DFT results

Formula  Space group  Case  experimental value  Functional  Result
Zr5Sb3Se  P63/mcm  S substituting for Se, 1 in 4  -  PET-OMAD-S (machine-learned potential)  substitution energy -1.0 eV
Ta-Cu-Al compound Ta3Cu2Al3  P3m1  (11-20) face, 10.9 Å thin film  -  r2SCAN+SOC  density of states within about 0.2 eV of the Fermi level 0.487 states/eV per atom
gold dichloride  Cmce  -  AuCl2 (P-1): volume 25.38 Å³/atom (diffraction)  rVV10  volume 26 Å³/atom
strontium cobalt ruthenium germanide SrCoRuGe2  I-4m2  -  -  r2SCAN+rVV10  density of states within about 0.4 eV of the Fermi level 0.497 states/eV per atom
magnesium zinc selenide MgZn6Se7  R3m  neutral H interstitial, supercell of 42 atoms  -  PBEsol  computed gap between filled and empty levels 0.000 eV
Co3NiSiGe  Pmn2_1  -  -  HSE06  computed band gap 0.0 eV
CaMoO4  I41/amd  (110) surface, 5.2 Å film  -  r2SCAN+rVV10  ionization energy 7.9 eV
Dion–Jacobson layered perovskite CsBiNb2O7  -  N incorporated on the O sublattice (site 4 of 4), 1-in-28 replacement  -  HSE06  computed gap between filled and empty levels 1.922 eV; net spin moment of the cell 1 μB; largest spin moment on one atom 0.673 μB